[HSEsol] CsH2I in No. 59: calculated largest gap near EF = 5.395 eV, calculated energy separation between the highest filled and lowest empty states = 5.395 eV
[HSE06] CsAlCl4 in Pnma: calculated largest gap near EF = 6.828 eV, calculated energy separation between the highest filled and lowest empty states = 6.828 eV
[LDA] MgCd3Se2Te2 in No. 156, V_Mg (q = 0) (next to 3 Se and 1 Te), 48-atom simulation cell (remark: doubtful: the moment doesn't fit the electron count, so bands are partly filled on this k-mesh): calculated largest gap near EF = 0.273 eV, calculated energy separation between the highest filled and lowest empty states = 0.000 eV
[MS1] Cd3Zn3Se5Te in P3m1, Au substituting for Zn (site 2 of 3), 1 in 12 (remark: doubtful: the moment doesn't fit the electron count, so bands are partly filled on this k-mesh): calculated largest gap near EF = 0.722 eV, calculated energy separation between the highest filled and lowest empty states = 0.000 eV
[RS-DDH] Mn2VPO7 in Cm: calculated largest gap near EF = 3.237 eV, calculated energy separation between the highest filled and lowest empty states = 3.237 eV, largest local magnetic moment (spin contribution) = 4.579 Bohr magnetons
[HSE06] BaTiP2S8 in No. 147, Si_P, site fraction 1/6: calculated largest gap near EF = 1.646 eV, calculated energy separation between the highest filled and lowest empty states = 0.000 eV
[r2SCAN] Sr2ZrTiO6 in No. 12, Ba_Sr, site fraction 1/6: calculated largest gap near EF = 3.039 eV, calculated energy separation between the highest filled and lowest empty states = 3.039 eV
[mBEEF] 2H-CuAlO2 in No. 194, Sc_Cu, site fraction 1/8: calculated largest gap near EF = 0.944 eV, calculated energy separation between the highest filled and lowest empty states = 0.121 eV
[DD-r2SCANH] CdZn5SSe5 in No. 8, V_Zn (q = 0) (site 5 of 5), 36-atom simulation cell: calculated largest gap near EF = 2.042 eV
[HSE06] Pb8S4Se3Te in No. 2: calculated largest gap near EF = 0.863 eV, calculated energy separation between the highest filled and lowest empty states = 0.863 eV
[HISS+SOC] RbKAlF5 in Pmmm: calculated largest gap near EF = 9.585 eV, calculated energy separation between the highest filled and lowest empty states = 9.585 eV
[HSE06] KPO2H2 in C2/c, Si substituting for P, 1 in 4: calculated largest gap near EF = 5.205 eV, calculated energy separation between the highest filled and lowest empty states = 1.475 eV, total spin magnetic moment of the cell = 1 Bohr magnetons, largest local magnetic moment (spin contribution) = 0.232 Bohr magnetons
[r2SCAN+D4] MgCdZn4S6 in R3: calculated largest gap near EF = 2.680 eV, calculated energy separation between the highest filled and lowest empty states = 2.680 eV
[optB86b-vdW] B-Nb2O5 in No. 15: calculated largest gap near EF = 2.680 eV, calculated energy separation between the highest filled and lowest empty states = 2.680 eV [observed: Nb2O5 (phase not stated): band gap = 3.48 eV]
[r2SCAN] Ca8Al11NiO26 in P-4: calculated largest gap near EF = 1.979 eV, calculated energy separation between the highest filled and lowest empty states = 1.979 eV
[HSE06+D3(BJ)] rhombohedral Bi2Se3 in No. 166, I_Se (3-fold site), site fraction 1/21: calculated largest gap near EF = 0.872 eV, calculated energy separation between the highest filled and lowest empty states = 0.000 eV [observed: undoped Bi2Se3 (quintuple-layer structure, R-3m): band gap = 0.3 eV (ARPES)]
[r2SCAN] In2Ga5P2As5 in No. 8, V_In (q = 0) (next to 1 As and 3 P), 42-atom simulation cell: calculated largest gap near EF = 0.886 eV, calculated energy separation between the highest filled and lowest empty states = 0.000 eV
[DSH] La2PbI2 in R-3m, neutral La vacancy, 35-atom cell (remark: doubtful): calculated largest gap near EF = 0.272 eV, calculated energy separation between the highest filled and lowest empty states = 0.272 eV
[HSE06] γ-TeO2, vanadium dopant on a tellurium site, site fraction 1/8 (remark: doubtful): calculated largest gap near EF = 2.979 eV [observed: undoped TeO2 (α, P41212): optical gap = 3.75 eV]
[r2SCAN+rVV10] Mg2SiO4 in No. 227, Mn_Mg, site fraction 1/16: calculated largest gap near EF = 2.744 eV, calculated energy separation between the highest filled and lowest empty states = 2.744 eV [observed: undoped Mg2SiO4 (forsterite, Pnma): band gap = 8.7 eV (300 K, normal-incidence specular reflectance)]
[HSE06] LiNbO3-type ZnGeO3 in No. 161, Ag_Zn, site fraction 1/14: calculated largest gap near EF = 1.520 eV, calculated energy separation between the highest filled and lowest empty states = 1.345 eV, total spin magnetic moment of the cell = 1 Bohr magnetons, largest local magnetic moment (spin contribution) = 0.508 Bohr magnetons
[HSE06] MgCdSTe in No. 24, O_i (q = 0), 32-atom simulation cell: calculated largest gap near EF = 2.180 eV, calculated energy separation between the highest filled and lowest empty states = 2.180 eV
[DD-RSH-CAM] MoO3 in P1: calculated largest gap near EF = 3.803 eV, calculated energy separation between the highest filled and lowest empty states = 3.803 eV [observed: MoO3 (orthorhombic layered, Pnma): band gap = 3.0 eV]
[r2SCAN] K2Sc2As2O in No. 139, Ba_K, site fraction 1/10: calculated largest gap near EF = 0.320 eV, calculated energy separation between the highest filled and lowest empty states = 0.000 eV